Computed values

Formula & Symmetry & System & Method & Remark & Result & observed \\
\hline
TiSn2S3Se3 & R3 & - & B1WC & - & calculated lowest direct bandgap 1.356 eV & - \\
Li7TaO6 & R3 & +0.5% biaxial strain in the (10-10) plane & HSE06 & - & calculated lowest direct bandgap 6.351 eV; directional harmonic mean hole mass ⟨1/m_h*⟩⁻¹ 1.151 m₀; strain-induced change in total energy 0.191 meV/atom; avg. in-plane stress (+ = tension) 1.013 GPa & - \\
ZrTi2SnS8 & P2 & - & HSE06+D3(BJ) & - & calculated lowest direct bandgap 1.057 eV & - \\
C6H12P2O8 & P-1 & - & DD-r²SCANH & - & calculated lowest direct bandgap 5.294 eV & - \\
LiVRhTl & F-43m & - & HSE06 & - & calculated lowest direct bandgap 0.945 eV; directional harmonic mean hole mass ⟨1/m_h*⟩⁻¹ 0.443 m₀ & - \\
C4H6 & C2/m & -2.25% (001) biaxial strain & SCC-DFTB+LJ (tight binding) & - & calculated lowest direct bandgap 6.893 eV & - \\
ordered AlP0.2Sb0.8 & R3m & +1.5% (0001) biaxial strain & HSE12 & - & calculated lowest direct bandgap 1.096 eV & - \\
ordered Ba0.8Ca0.2Te & R-3m & - & HSE06 & - & calculated lowest direct bandgap 2.805 eV & - \\
C15H15N3O2 & P-1 & - & HSE06+D3(BJ) & - & calculated lowest direct bandgap 2.090 eV; directional harmonic mean hole mass ⟨1/m_h*⟩⁻¹ 2.613 m₀ & - \\
Hf4N2O5 & I4cm & - & HSE06 & doubtful: two programs disagree under PBEsol & calculated lowest direct bandgap 4.230 eV & - \\
CuPN2 & I-42d & biaxially strained by +2.4% in the (001) plane, cell otherwise fixed & HSE06 & - & calculated lowest direct bandgap 3.839 eV; median optical excitation energy 9.800 eV; strain-induced change in total energy 13.71 meV/atom; avg. in-plane stress (+ = tension) 9.468 GPa & - \\
wolframite-type MgWO4 & P2/c & - & r2SCAN & - & calculated lowest direct bandgap 3.812 eV & band gap = 4.06 eV (wolframite, monoclinic) \\